TaSc2RbO6 in R-3 by PBE0 → calculated direct gap E_g^dir 6.82 eV, calculated E_g (with SOC) 6.73 eV, mass density 4.35 g/cm³, energy above the lowest-energy combination of other phases 49 meV per atom
MoNb3Na3Te8 in P63/mmc by hybrid DFT (HSE06) → calculated direct gap E_g^dir 1.05 eV, calculated E_g (with SOC) 0.93 eV
GeNS in Pbcn by hybrid DFT (HSE06) → calculated direct gap E_g^dir 3.41 eV
PbYBiZrO6 in P4bm by hybrid DFT (HSE06) → calculated direct gap E_g^dir 2.60 eV
Ti2AlNi4Li5O12 in C2 by hybrid DFT (HSE06) → calculated direct gap E_g^dir 4.27 eV
inverse spinel magnesium indium oxide in Imma by hybrid DFT (HSE06) → calculated direct gap E_g^dir 2.97 eV
BaSr2Be4Si4B4O21 in Pmn21 by hybrid DFT (HSE06) → calculated direct gap E_g^dir 8.09 eV
Ag2CaGeTe4 in I-42m by hybrid DFT (HSE06) → calculated direct gap E_g^dir 1.41 eV
NiCsO2 in Cmce by r2SCAN+U → calculated direct gap E_g^dir 1.42 eV
BeIn2S4 in Fd-3m by hybrid DFT (HSE06) → calculated direct gap E_g^dir 2.28 eV
RbNa2PO4 in Pna21 by hybrid DFT (HSE06) → calculated direct gap E_g^dir 6.16 eV, calculated E_g (with SOC) 6.16 eV
TmAgTe2 in P3m1 by hybrid DFT (HSE06) (remark: 4f levels left out) → calculated direct gap E_g^dir 2.53 eV
w-boron arsenide by HSEsol → calculated direct gap E_g^dir 3.06 eV, calculated E_g (with SOC) 1.61 eV, mass density 5.33 g/cm³, energy above the lowest-energy combination of other phases 9 meV per atom; vs lab value: BAs (cubic, F-43m): band gap 1.81 eV; BAs (zinc blende, F-43m): smallest direct gap 4.12 eV (300 K, spectroscopic ellipsometry); BAs (zincblende, F-43m): density 5.22 g/cm³ (300 K)
sodium oxide in Fm-3m by DFT (r2SCAN) → calculated direct gap E_g^dir 2.62 eV
olivine-type lithium lutetium silicate by r2SCANh → calculated direct gap E_g^dir 6.39 eV, mass density 5.65 g/cm³, energy above the lowest-energy combination of other phases -2 meV per atom
ScAlO3 in P-6m2 by hybrid DFT (HSE06) → calculated direct gap E_g^dir 5.84 eV
molybdenum dichloride dioxide in C2/m by hybrid DFT (HSE06) → calculated direct gap E_g^dir 2.99 eV, calculated E_g (with SOC) 2.98 eV
AlMgLiNaBTe5 in C2221 by B3LYP → calculated direct gap E_g^dir 3.30 eV, mass density 3.96 g/cm³
GaInTeO6 in P321 by hybrid DFT (HSE06) → calculated direct gap E_g^dir 3.64 eV, mass density 6.66 g/cm³
lithium lutetium fluoride in I41/a by hybrid DFT (HSE06) → calculated direct gap E_g^dir 10.13 eV; vs lab value: band gap 11.0 eV (scheelite)
lithium niobate-type magnesium titanate by hybrid DFT (HSE06) → calculated direct gap E_g^dir 5.31 eV; vs lab value: MgTiO3 (R-3): band gap 3.7 eV (298 K)
Ti2La2O5S2 in I4/mmm by hybrid DFT (HSE06) → calculated direct gap E_g^dir 2.07 eV, calculated E_g (with SOC) 1.99 eV
MgSiB2O6 in R-3 by HSE06+D3 → calculated direct gap E_g^dir 8.14 eV, mass density 3.52 g/cm³, energy above the lowest-energy combination of other phases 48 meV per atom
BeSiSb2 in I-42d by r2SCAN+rVV10 → calculated direct gap E_g^dir 0.98 eV